Calculated properties

α-SnO in P4/nmm was studied in LDA (remark: doubtful: it includes the strain energy of another functional's geometry), where its ΔE (vs. Pmn21 phase) equals -105.8 meV/atom.
Within PBEsol, Sr2HfTiO6 in P4/mmm (+4.5% biaxial strain in the (110) plane) is found to have a conduction-band effective mass of 0.71 mₑ.
Within PET-OMAD-S (machine-learned potential), zirconium titanium nitride (ZrTiN2) in P-6m2, hexagonal ((0001) plane strained biaxially by -1.5%) is found to have a minimum optical phonon frequency ω_min at the Γ point (imaginary modes negative) of 209.5 1/cm.
Within LDA, K4Cl3Br in Pmmm, orthorhombic ((010) plane strained biaxially by -1.2%) is found to have a unit-cell parameter a of 3.651 Å, a b lattice parameter of 5.278 Å, a c-axis lattice parameter of 10.31 Å, a calculated density of 2.865 g/cm3, a mean NN distance of 3.130 Å and a smallest first-neighbour distance of potassium of 3.087 Å.
strontium yttrium gallium oxide (SrYGaO4) in I4mm, tetragonal (under 8 GPa) was studied in PBE, where its computed minimum direct band gap equals 4.251 eV.
Within r²SCAN, tantalum vanadium carbide (TaVC2) in P4/mmm, tetragonal (fixed TaNbC2 cell) is found to have an incompressibility of 214 GPa.
La2TiO5 in Pnma was studied in r²SCAN, where its computed electronic band gap equals 3.84 eV.
gallium lutetium oxide (GaLu3O6) in Cm, monoclinic was studied in HSE06@PBE, where its computed minimum direct band gap equals 4.632 eV.
ZrGe2SiO8 in Imm2 (at 4 GPa) was studied in LDA, where its cell volume per atom equals 9.5 Å3/atom.
SnSiO4 in P2, monoclinic ((001) plane strained biaxially by +2%) was studied in PET-MAD-S 1.6+D3(BJ) (machine-learned potential), where its strain energy equals 1.787 meV/atom and its mean biaxial stress (tension positive) equals 0.969 GPa.
Within PBEsol, double perovskite Ba2ZnWO6 is found to have a computed minimum direct band gap of 3.109 eV.
Within PBE, gallium germanide (Ga3Ge2) in P4/mbm, tetragonal is found to have a cell volume per atom of 20.2 Å3/atom.
ZrHfSiGe in Pmmm (on the lattice of ZrTiSiGe) was studied in PW91, where its D(E) averaged from about 0.2 eV below to about 0.2 eV above E_F equals 0.395 states/eV per atom and its average Fermi velocity equals 5.121 10⁵ m/s.
barium strontium hafnium oxide (Ba2SrHf3O9) in P-3m1, trigonal was studied in PBEsol, where its computed electronic band gap equals 3.56 eV.
tungsten chromium silicide (WCrSi4) in Cmmm, orthorhombic was studied in WC, where its computed electronic band gap equals 0.00 eV.
Within EAM (force field), alpha-Ta (under 2 GPa) is found to have a cell volume per atom of 17.8 Å3/atom. Measurements on Ta (Im-3m) at ambient pressure find a volume of 18.01 Å³/atom (diffraction).